VFeCo$_3$B$_5$ (P2$_1$/m) by r2SCAN -> mass per unit volume 7.05 g/cm³, energy above the convex hull of competing phases 74 meV atom⁻¹, cohesive energy per atom 5.81 eV per atom, density of states at the Fermi level 0.23 per eV per atom
LiCrV$_6$O$_8$ (P2/m) by r²SCAN+U -> cell volume per atom 10 Å³/atom
Pt$_2$SnSb (P$\bar{6}$m2) by r2SCAN -> cell volume per atom 21 Å³/atom
GdIr (Fm$\bar{3}$m) by r2SCAN -> cell volume per atom 23 Å³/atom
NiAs-type VS (P63/mmc) by PBE -> mass per unit volume 5.18 g/cm³, energy above the convex hull of competing phases 80 meV atom⁻¹, cohesive energy per atom 5.12 eV per atom, density of states at the Fermi level 0.74 per eV per atom; vs measured: density 4.89 g/cm³ (hexagonal, theoretical density)
Li2GeO3 (Cmc21) by the RPA on the volume (on PBEsol's orbitals) -> RPA equilibrium volume 10.63 Å³/atom; vs measured: volume 10.66 Å³/atom (diffraction)
TiCl$_3$ (P$\bar{1}$) by rev-vdW-DF2 (remark: the magnetic order is undecided) -> largest atomic magnetic moment 0.72 μB, magnetisation μ$_{0M}$ 0.00 T, energy by which FM order is favored over the best competing order 0.0 meV per magnetic atom
Fe$_2$O$_3$ (P4$_2$/m), transition: Néel by r²SCAN+U fit to orders, mean field -> mean-field Néel temperature T_N from energy mapping 979 K
Mg$_3$N$_2$ (R$\bar{3}$c) by HSE06 -> computed bandgap 2.3 eV; vs measured: Mg3N2 (anti-bixbyite, Ia-3): band gap 2.8 eV
ordered VSb$_{0.5}$P$_{0.5}$ (Cmcm) by r2SCAN -> largest atomic magnetic moment 1.48 μB, magnetisation μ$_{0M}$ 0.00 T, spin polarization ratio at the Fermi energy (absolute value) 0.0 %, energy by which FM order is favored over the best competing order -134 meV per magnetic atom
Sr2CdP2 (Cmc21) by r2SCAN -> net spin moment 0.0 μB per atom
Rb3NaW2O8 (P-3m1) by r2SCAN -> formation energy from the elements -2.4 eV per atom
8H-Ba$_2$CrTaO$_6$ by a test of r²SCAN+U's magnetic order (no splitting calculated) -> average altermagnetic splitting ⟨ΔE⟩ from HSE06 0.000 eV
NaCo2Se2 (P-3m1) by r2SCAN -> cell volume per atom 19 Å³/atom
Ta8CoTe (P4/nmm) by r²SCAN+rVV10 -> net spin moment 0.1 μB per atom
ScCrWO$_6$ (P4$_2$nm) by r2SCAN -> largest atomic magnetic moment 2.38 μB, magnetisation μ$_{0M}$ 0.00 T, energy by which FM order is favored over the best competing order -5.5 meV per magnetic atom